| crystal | space group | system | method | volume [Å3/atom] | lab value |
|---|---|---|---|---|---|
| ordered Ni$_2$Ge$_{0.75}$Si$_{0.25}$ | Imm2, No. 44 | - | r2SCAN | 11.3 | - |
| ilmenite-type manganese metastannate | - | - | PBE | 12.6 | volume = 12.02 Å³/atom (diffraction) |
| ZnSiN$_2$ (zinc silicon nitride) | R3m, No. 160 | - | PET-OMAD-S (machine-learned potential) | 10.5 | - |
| Mo$_4$GaAlC$_2$ | P-6m2, No. 187 | - | MACE-MPA-0 (machine-learned potential) | 13.3 | - |
| BaPbAl$_4$Te$_8$ | P422, No. 89 | biaxial ε$_∥$ = +1.5%, (001) plane | SevenNet-l3i5 (machine-learned potential) | 35.6 | - |
| MoWS4 | P-6m2 | - | rVV10 | 18.6 | - |
| ordered Mg$_{0.5}$Zn$_{0.5}$Se | R3m, No. 160 | - | PBEsol | 24.3 | - |
| CdCuO$_2$ | P4/mmm, No. 123 | - | PBE+D3(BJ) | 11.7 | - |
| ordered Sn$_{0.5}$Si$_{0.5}$O$_2$ | P2, No. 3 | biaxial ε$_∥$ = -1.2%, (100) plane | PBEsol | 13.8 | - |
| Ge$_2$In$_2$O$_5$ | P-3m1, No. 164 | - | LDA | 13.0 | - |
| MnSO$_4$ (manganese(II) sulfate) | Cmcm, No. 63 | uniaxial [010] strain of +0.8% | SevenNet-0 (machine-learned potential) | 12.7 | unstrained MnSO4 (Cmcm): volume = 12.09 Å³/atom (diffraction) |
| Al$_4$P$_2$AsSb | P-42m, No. 111 | uniaxial [110] strain of -3.6% | PBE+D3 | 23.2 | - |
| GaB$_2$N$_2$P | P3m1, No. 156 | - | MACE-MPA-0 (machine-learned potential) | 9.6 | - |
| Hf$_5$CN$_4$ | R-3m, No. 166 | - | PBE | 11.8 | - |
| Zn$_8$SSe$_4$Te$_3$ | P3m1, No. 156 | - | PBE | 25.3 | - |
| TaNb$_3$CO$_3$ | R3m, No. 160 | - | MACE-MPA-0 (machine-learned potential) | 11.2 | - |
| Y$_3$TlP$_4$ | Pm-3m, No. 221 | - | PBEsol | 22.3 | - |
| ScInTiSiO7 | No. 1 | - | LDA | 12.2 | - |
| Ti$_3$SnS$_8$ | P-4m2, No. 115 | - | PBE | 19.5 | - |
| TmCoS$_3$ | Pnma, No. 62 | - | PBE | 16.6 | - |
| Pb3ZrTi2O9 | P4mm | +2.25% biaxial strain in the (001) plane | MACE-MPA-0 (machine-learned potential) | 14.2 | - |
| Mg2ZrGeO6 | R3 | - | MACE-MPA-0 (machine-learned potential) | 11.0 | - |
| rock-salt NbC | Fm-3m | - | PBE | 11.3 | volume = 11.16 Å³/atom (diffraction) |
| orthorhombic tridymite (silica) | C222$_1$, No. 20 | - | PET-OMat-S (machine-learned potential) | 15.6 | volume = 15.08 Å³/atom (diffraction) |
| Ca$_2$TaSnO$_6$ | P4/mmm, No. 123 | 5 GPa | PET-OMat-S (machine-learned potential) | 13.2 | - |
| Zr$_2$VRu$_3$Si$_3$ | Amm2, No. 38 | biaxial ε$_∥$ = -1.2%, (001) plane | PBE | 15.0 | - |
| MgSn$_5$O$_6$ | P4mm, No. 99 | biaxial ε$_∥$ = -1.5%, (001) plane | r2SCAN+D3(BJ) | 17.0 | - |
| Fe$_5$Ni | C2/m, No. 12 | - | MEAM (force field) | 11.7 | - |
| ZrMoSi$_4$ | Cmme, No. 67 | - | PET-OMAD-S (machine-learned potential) | 14.7 | - |
| Cd$_2$Sn$_2$Se$_3$S | I4/mmm, No. 139 | 1 GPa | LDA | 22.5 | - |
| Na$_2$In$_2$GeS$_6$ | Cc, No. 9 | uniaxial [100] strain of +2.25% | PBE | 26.8 | unstrained Na2In2GeS6 (Cc): volume = 25.07 Å³/atom (293 K, diffraction) |
| Mg$_2$AgCd | Fm-3m, No. 225 | - | LDA | 18.2 | - |